First-principles data

r2SCAN meta-GGA gives Th4Ru7Sb6 (space group Im-3m) a formation energy from the elements of -0.7 eV atom⁻¹.
r2SCAN meta-GGA gives Ti (space group P4132) (no spin) a crystal density of 4.56 g/cm^3, a cohesive energy Ec of 4.54 eV atom⁻¹ and a N(EF) of 1.018 per eV per atom. Experimentally, Ti (P63/mmc) has a density of 4.5 g/cm³ (298 K) and a cohesive energy of 4.855 eV per atom (0 K).
r2SCAN meta-GGA gives V8Ga intermetallic (space group I4/mmm) a highest magnetic moment on any atom of 0.80 μB, a spontaneous magnetization of 0.00 T, an abs((N_↑ − N_↓)/(N_↑ + N_↓)) at EF of 0.00 % and an energy of the lowest non-ferromagnetic order relative to the ferromagnetic state of -11 meV per magnetic atom.
r2SCAN meta-GGA gives La3O3Se(20-1) surface (space group C2/m) (remark: perhaps lowered by a distortion) an E_surf of 0.7 J/m^2.
r2SCAN+rVV10 predicts that the (110) surface of Hf2Pt3 intermetallic (space group I4/mmm) has an E_surf of 2.0 J/m^2.
r2SCAN meta-GGA gives the (011) surface of TiV2C2 (space group Immm) an E_surf of 2.8 J/m^2.
r2SCAN meta-GGA predicts that hafnium tungstate(20-1) surface (space group C2/c) (remark: perhaps lowered by a distortion) has an E_surf of 0.8 J/m^2.
r2SCAN meta-GGA predicts that PbSnTe2 (lead tin telluride) (space group P4/mmm) has an average volume per atom of 34 Å³/atom.
r2SCAN meta-GGA predicts that Zr3TaN4 (zirconium tantalum nitride) (space group Pm-3m) has a bulk modulus B of 284 GPa.
r2SCAN meta-GGA predicts that BaMg5Cu2 intermetallic (space group Immm) has a formation energy from the elements of -0.1 eV atom⁻¹.
r2SCAN+rVV10 gives Li4Ba3Sn8 intermetallic (space group C2/m) a shear modulus G of 24 GPa and a modulus of elasticity of 58 GPa.
r2SCAN meta-GGA gives Hf15Ge16Bi (space group Cm) an average volume per atom of 19 Å³/atom.
r2SCAN+rVV10 predicts that Rb2Zn3SiAs4 (space group Ibam) has a magnetic moment of 0.0 μB/atom.
r2SCAN meta-GGA gives SrTm2S4 (strontium thulium sulfide) (space group Pnma) a bulk modulus B of 69 GPa.
HSE06+D3 predicts that BiSb15Br48 (space group Cm) has a computed bandgap energy of 3.8 eV.
the study of adsorption in HSE06+D4 (starting from r2SCAN's structures) predicts that the (001) surface of Sn5Se7 (tin selenide) (space group C2/m) (remark: on one of two sides that nearly tie) has a CO adsorption energy (HSE06+D4) of -0.32 eV.
HSE06+TS (on r2SCAN+rVV10's structures) predicts that MnSn2Se4 (manganese tin selenide) (space group R-3m) (scheme: MBD-FI, parts: layers) has an exfoliation energy from HSE06 with the Tkatchenko–Scheffler correction of 20.76 meV/Å².
r2SCAN+D4 predicts that Sb3SeS3 (space group P-1) has a computed bandgap energy of 0.0 eV.
r2SCAN+rVV10 gives Na3InS3 (sodium indium sulfide) (space group C2/c) an average volume per atom of 25 Å³/atom. In the lab, it shows a volume of 25.03 Å³/atom (diffraction).
r2SCAN+rVV10 predicts that FeTaSe3 (iron tantalum selenide) (space group P21/m) has a crystal density of 7.18 g/cm^3, an energy relative to competing phases of 10 meV atom⁻¹, a cohesive energy Ec of 4.95 eV atom⁻¹ and a N(EF) of 0.10 per eV per atom.
HSE06 hybrid DFT predicts that RbCO2N5 (space group Cc) has a computed bandgap energy of 4.3 eV.
r2SCAN meta-GGA gives YPd5Se (yttrium palladium selenide) (space group P4/mmm) a formation energy from the elements of -0.6 eV atom⁻¹.
HSE06 hybrid DFT predicts that KFeC6O6N3·4H2O (space group P2/c) has a computed bandgap energy of 1.3 eV.
r2SCAN meta-GGA gives Y2CoAl8 intermetallic (space group P4/mmm) a computed bandgap energy of 0.0 eV.